DFT results

* ZnCuNb (P-6m2, no. 187): PET-MAD-S 1.6 (machine-learned potential) enthalpy of formation -0.04 eV per atom
* MnCa2SeO6 (I4/m, no. 87): HSE06 (remark: not the ground state) maximum local spin moment 2.897 μ_B
* GeTe (Cmc21): SCAN+rVV10 atomic volume 30.4 A^3/atom; vs observed: GeTe (Fm-3m): volume = 27.27 Å³/atom (diffraction)
* HfZrNbTe6 (P3m1), -1.6% biaxial strain in the (0001) plane: r²SCAN+rVV10 electronic DOS in a window of about ±0.2 eV centered on the Fermi energy 0.431 states/eV per atom, E_strain 4.655 meV/atom, mean biaxial stress (tension positive) -1.510 GPa
* Rb4Sn3GeSb2Bi2 (Cm, no. 8): PET-OMat-S+D3(BJ) (machine-learned potential) atomic volume 38.1 A^3/atom
* GaZn2Pt (P6_3/mmc, no. 194): PBEsol (remark: without LO-TO splitting) top zone-centre optical mode 243 cm^-1
* Rh9V2Hf (P-3m1, no. 164), (0001) biaxial strain, ε = +0.8%: MACE-MPA-0 (machine-learned potential) atomic volume 14.6 A^3/atom
* stannite Cu2CdSiTe4 (I-42m): r2SCAN a-axis lattice constant 6.148 angstrom, cell length c 11.86 angstrom, ρ 5.764 g/cm³, average nearest-neighbour interatomic distance 2.596 angstrom; vs observed: a = 6.11, c = 11.811 Å (stannite, 300 K), density = 5.86 g/cm³ (stannite, 300 K, X-ray)